| Formula | Space group | Case | experimental value | Functional | Remark | Result |
|---|---|---|---|---|---|---|
| CeNiAl4 | Cmcm, No. 63 | - | - | OFR2 | doubtful: it includes the strain energy of another functional's geometry | formation energy -0.5 eV/atom |
| KCl3 | P-1, No. 2 | (001) surface, 22.8 Å film | - | DFT (PBEsol) | - | electron affinity (EA) 4.7 eV |
| Ge3SiC4 | Cm | (010) surface, 6.5 Å film | - | DFT (PBEsol) | - | average nearest-neighbour interatomic distance 1.732 Å; film thickness t from the outermost nuclear positions 6.043 Å; minimum atomic pair distance r_min 1.407 Å |
| InAl2Ga3Se5S | Cm, No. 8 | - | - | PET-OMAD-S+D3(BJ) (machine-learned potential) | - | formation energy -0.6 eV/atom |
| PtNiAgAl3 | P3m1, No. 156 | - | - | r2SCAN meta-GGA | - | atomic volume 15 A^3/atom |
| IrSn4 | P4/nbm | (100) surface, 12.7 Å film | - | HSE06 hybrid DFT | doubtful | N(E) within ~0.2 eV of EF 0.420 states/eV per atom |
| Hf3N4 | C2/m, No. 12 | (001) surface, 16.2 Å film | bulk Hf3N4 (I-43d): band gap 1.8 eV (at an unstated temperature, by x-ray absorption and emission) | HSE06 hybrid DFT | - | computed Eg (direct) 2.171 eV |
| LaRu2AlO6 | Pmn21, No. 31 | yttrium substituting for lanthanum (Y_La), 1 in 4 | - | DFT (PBEsol) | - | ΔE_sub -0.2 eV |
| TiAl3 | I4/mmm | - | - | vdW-DF-C09 | - | N(E) within ~0.4 eV of EF 0.383 states/eV per atom |
| Bi2STeCl2 | P3m1, No. 156 | antimony substituting for tellurium (Sb_Te), 25% Sb | - | rVV10 | doubtful: the moment doesn't fit the electron count, so bands are partly filled on this k-mesh | cell spin magnetic moment 0.556 Bohr magnetons; maximum site-projected spin moment 0.181 Bohr magnetons |
| Zr4CN3 | P-1, No. 2 | phosphorus substituting for carbon (P_C), 1 in 4 | - | DFT (PBEsol) | - | ΔE_sub 1.1 eV |
| V3Ru4Zn | R-3m | - | - | PET-OMat-S (machine-learned potential) | - | bulk modulus K 225 GPa |